Simulation summary

Crystal	Space group	Case	Theory	Remark	Result	observed
intermetallic TaMo<sub>4</sub>	Fmmm, orthorhombic	-	vdW-DF-cx	-	N(E) within ~0.2 eV of E<sub>F</sub> 0.545 states/eV per atom	-
AlB2-type YB2	P6/mmm	+2.4% biaxial strain in the (0001) plane, other dimensions held	GGA-PBE	without LO-TO splitting	ω<sub>max</sub>(Γ) 571 cm-1	-
intermetallic WAg	Pm-3m, cubic	-	GGA-PBEsol	-	formation energy from the elements 1.1 eV/atom	-
TlSr2AsCl2	P-6m2	-	GGA-PBEsol	-	density ρ 4.678 g/cm^3; avg. NN distance r<sub>NN</sub> 3.094 Å; lattice constant a 4.207 Å; unit-cell parameter c 12.17 Å; ⟨d⟩ from the Tl site to its 6 NNs 3.434 Å	-
intermetallic HfOs	Pm-3m, cubic	-2% (111) biaxial strain	PW91	-	N(E) within ~0.2 eV of E<sub>F</sub> 0.148 states/eV per atom; ΔE vs. the undeformed cell 17.21 meV per atom; average in-plane stress (tensile positive) -8.159 GPa	-
TaMoSeSTe<sub>2</sub>	P3m1, trigonal	-	LDA	doubtful: it includes the strain energy of another functional's geometry	formation energy from the elements -0.5 eV/atom	-
cadmium zinc platinum fluoride CdZnPt<sub>2</sub>F<sub>12</sub>	P-1, triclinic	-4.5% (001) biaxial strain	PBE+rVV10L	doubtful	average electron effective mass 2.54 m0	-
potassium scandium titanium oxide KScTi<sub>2</sub>O<sub>6</sub>	Amm2, orthorhombic	-	GGA-PBEsol	doubtful: it includes the strain energy of another functional's geometry	formation energy from the elements -3.0 eV/atom	-
intermetallic NiAgCu<sub>2</sub>In<sub>2</sub>	P-6m2, hexagonal	-	GGA-PBE	-	formation energy from the elements 0.1 eV/atom	-
sodium bismuth titanium oxide NaBiTi<sub>2</sub>O<sub>6</sub>	C2/m, monoclinic	-	GGA-PBEsol	-	lowest optical phonon frequency at Γ (imaginary shown as negative) -31.80 cm-1; mean electronic dielectric constant ε<sub>∞</sub> 4.633; long-wavelength refractive index n<sub>∞</sub> averaged over polarisation directions 2.152	Na0.5Bi0.5TiO3 (alloy, R3c): refractive index = 2.346 (film, at 2066 nm, ellipsometry)
CoNiGeSi	P2<sub>1</sub>, monoclinic	+3.6% strain along [010], no Poisson relaxation	GGA-PBE	-	N(E) within ~0.2 eV of E<sub>F</sub> 0.507 states/eV per atom; ΔE vs. the undeformed cell 9.951 meV per atom; longitudinal stress in uniaxial tension (+) or compression (−) 6.823 GPa	-
Sc<sub>2</sub>CS	R3m, rhombohedral	constrained to the In<sub>2</sub>CS lattice	GGA-PBE	without LO-TO splitting	ω<sub>max</sub>(Γ) 620 cm-1	-